According to DFT-r2SCAN, potassium aluminum molybdate (KAlMo2O8) [P-3m1] has an electron DOS mass mde of 14 m0, an effective density of states in the conduction band at 300 K of 1.3e+21 cm⁻³, an energy separation between the two lowest conduction bands of 0.00 eV, a hole mass of 3.0 m0, a hole density-of-states effective mass of 5.2 m0 and a valence band effective density of states Nv at 300 K of 3e+20 cm⁻³. At the r2SCAN+U level, MgAm6WO12 [R-3] shows a magnetic moment per atom of 0.00 μB/atom. According to r2SCAN+U, MgTiV(PO4)3 [Cc] has a hole effective mass at 12° from the c axis of 6.3 m0, a hole effective mass along b of 6.8 m0 and an effective hole mass along a direction tilted 12° from the normal to the b–c plane of 30 m0. According to DFT-r2SCAN, Sc2Ni6Si [P-3m1] has an ε2 at 3 eV excluding the intraband (Drude) term of 12 and an ε2 at 5 eV excluding the intraband (Drude) term of 6.7. At the DFT-r2SCAN level, Mn2CrO4 [C2/c] shows a mean Cr spin moment together with the spin it induces in its surroundings of 2.9 μB. According to DFT-r2SCAN, Fr2Mg3H8 [C2/m] has a hole effective mass along b of 0.78 m0, a mh* at 22° from [10−1] of 2.4 m0 and a mh* at 29° from [101] of 3.3 m0. According to DFT-r2SCAN, Sc2NiPt3 [Cmmm] has a mean ε2 over 800–2500 nm (interband only, no Drude term) of 26. According to DFT-r2SCAN, La3Ga [Pm-3m] has a second-order elastic constant C11 of 56.6 GPa, a second-order elastic constant C12 of 33.5 GPa and a second-order elastic constant C44 of 21.6 GPa. At the DFT-r2SCAN level, YScFe4 [F-43m] shows an ε2 at 0.5 eV excluding the intraband (Drude) term of 50, an ε2 at 0.75 eV excluding the intraband (Drude) term of 35, an ε2 at 1 eV excluding the intraband (Drude) term of 35, an ε2 at 1.25 eV excluding the intraband (Drude) term of 26, an ε2 at 1.5 eV excluding the intraband (Drude) term of 25 and an ε2 at 2 eV excluding the intraband (Drude) term of 24. According to r2SCAN+rVV10, Ba2SnSe3F2 [Pnma] has a second-order elastic constant C11 of 84.6 GPa, a second-order elastic constant C12 of 33.1 GPa, a second-order elastic constant C13 of 19.5 GPa, a second-order elastic constant C22 of 72.1 GPa, a second-order elastic constant C23 of 31.6 GPa and a second-order elastic constant C33 of 68.0 GPa. At the DFT-r2SCAN level, Zr5SbP2 [I4/mcm] shows a cell volume per atom of 19.5 Å^3/atom. In the lab, K2TeO4 (Pnma) shows a volume of 18.52 Å³/atom (diffraction). According to DFT-r2SCAN, potassium tellurate (K2TeO4) [Fddd] has a cell volume per atom of 20.0 Å^3/atom. According to r2SCAN+rVV10, Ba2PdP3 [P2_1/c] has a number of electrons in occupied 5p states per Ba atom of 6.0, a barium 5p band centre (filled states only, Fermi level at zero) of -13.52 eV, a number of electrons in occupied 4d states per Pd atom of 9.4, a palladium 4d band centre (filled states only, Fermi level at zero) of -3.22 eV, a number of electrons in occupied 3p states per P atom of 4.1 and a phosphorus 3p band centre (filled states only, Fermi level at zero) of -3.29 eV. According to DFT-r2SCAN, Zr6FeGa2 [P-62m] has a Vzz(Fe) of 7.46 ×10²¹ V/m², a (Vxx − Vyy)/Vzz at the Fe site of 0.04, a Vzz(Ga) of 9.44 ×10²¹ V/m², a (Vxx − Vyy)/Vzz at the Ga site of 0.01, a magnitude of e²qQ/h at the Ga site of 39.0 MHz and a max. NQR freq. (Ga) of 19.5 MHz. According to r2SCAN+rVV10, SrLa2YSe4 [P2/m] has a second-order elastic constant C44 of 60.4 GPa, a second-order elastic constant C55 of 60.0 GPa, a second-order elastic constant C66 of 41.4 GPa, a second-order elastic constant C15 of -26.2 GPa, a second-order elastic constant C25 of 27.4 GPa and a second-order elastic constant C35 of -0.6 GPa. At the r2SCAN+rVV10 shifted to the HSE06 gap level, TlPuGe2Br8 [P-1] shows a n(589 nm) at 41° from the a axis of 2.01, a refractive index n for 589 nm light polarised at 14° to the c axis of 2.09 and a principal refractive index at 589 nm (39° from b) of 2.13. According to DFT-r2SCAN, FeRh3Ga4 [P4/mmm] has a Fermi-level density of states of 0.31 per eV per atom. According to r2SCAN+U, GaGeMoO6 [P4_2nm] has a pressure derivative of the band gap of 4.1 meV/GPa, a calculated ∂Eg/∂(ln V) of -1.01 eV, a calculated dE_g^dir/d ln V of -0.93 eV, a d(log moment)/d(log volume) of 0.57 and a bulk modulus of 244 GPa. At the DFT-r2SCAN level, Nb9Mo7 [Pm-3m] shows a reflectance at a wavelength of 450 nm of 58 %, a reflectance at a wavelength of 550 nm of 56 %, a reflectance at a wavelength of 633 nm of 57 % and a reflectance at a wavelength of 650 nm of 58 %. According to DFT-r2SCAN, HfMn2B2 [I4/mmm] has a reflectance at a wavelength of 450 nm of 55 %, a reflectance at a wavelength of 550 nm of 54 %, a reflectance at a wavelength of 633 nm of 55 % and a reflectance at a wavelength of 650 nm of 55 %. At the DFT-r2SCAN level, Ca2Pt7 [R-3m] shows an ωp of 3.70 eV, an rms band velocity at the Fermi level of 4.59 ×10⁵ m/s, a bulk resistivity × electron mean free path of 17.8 ×10⁻¹⁶ Ω m², a minimum plasma frequency of 2.84 eV, a ħω_p (max) of 4.06 eV and a ρλ along the most favorable axis of 15.2 ×10⁻¹⁶ Ω m². At the r2SCAN+rVV10 shifted to the HSE06 gap level, AcMgSnBr [R-3m] shows a n∞ of 3.29, an electronic contribution to the dielectric constant of 10.8, a refractive index n (λ = 589 nm) of 4.64, a birefringence Δn at long wavelengths of 0.211, a birefringence at 589 nm of 0.474 and an absorption threshold for vertical transitions at α = 1 μm⁻¹ of 1.40 eV. At the DFT-r2SCAN level, ZrTa2Mn9 [R-3m] shows a closest Mn–Mn contact distance of 2.43 Å, a nearest-neighbour Ta–Mn distance of 2.85 Å and a nearest-neighbour Zr–Mn distance of 2.90 Å. According to DFT-r2SCAN, Sc5Mg2RhPt2 [P4/mbm] has a cell volume per atom of 20.7 Å^3/atom. At the r2SCAN+rVV10 level, Cs2Ac2PaSe6 [C2/m] shows a me* of 4.00 m0. At the DFT-r2SCAN level, KPaV2O8 [P-3m1] shows an E_form of -2.92 eV per atom. At the DFT-r2SCAN level, Pd5ZnAl6 [P2/m] shows a σ_abs/V for a small spherical nanoparticle in water at λ = 400–700 nm of 21 μm²/μm³ and a σ_abs/V for a small spherical nanoparticle in water at λ = 700–1350 nm of 6.1 μm²/μm³. At the r2SCAN shifted to the HSE06 gap level, Ag2SnGeS4 [Pmn21] shows a refractive index n along [100] at λ = 589 nm of 3.83, an index of refraction for b-polarized light (589 nm) of 2.77 and a refractive index nc at 589 nm of 2.89. At the DFT-r2SCAN level, CaAu6Zn6 [Immm] shows a σ_abs/V for a small spherical nanoparticle in water at λ = 400–700 nm of 15 μm²/μm³ and a σ_abs/V for a small spherical nanoparticle in water at λ = 700–1350 nm of 2.3 μm²/μm³. According to r2SCAN+rVV10, Sc2HfTe4 [C2/m] has a tellurium 5p band centre (filled states only, Fermi level at zero) of -3.66 eV. At the DFT-r2SCAN level, MnPd4Al [Cmmm] (remark: metallic, and in good metals electrons carry most of the heat) shows a Pugh's ratio B/G of 3.01, a speed of longitudinal sound waves of 4.92 km/s, a vt of 2.36 km/s, an average sound velocity of 2.65 km/s, a TD of 323 K and a minimum lattice thermal conductivity κ_min of 0.90 W/m·K. At the DFT-r2SCAN level, Ag5Zn [R32] shows a resistivity–mean free path product along the worst axis of 10.2 ×10⁻¹⁶ Ω m².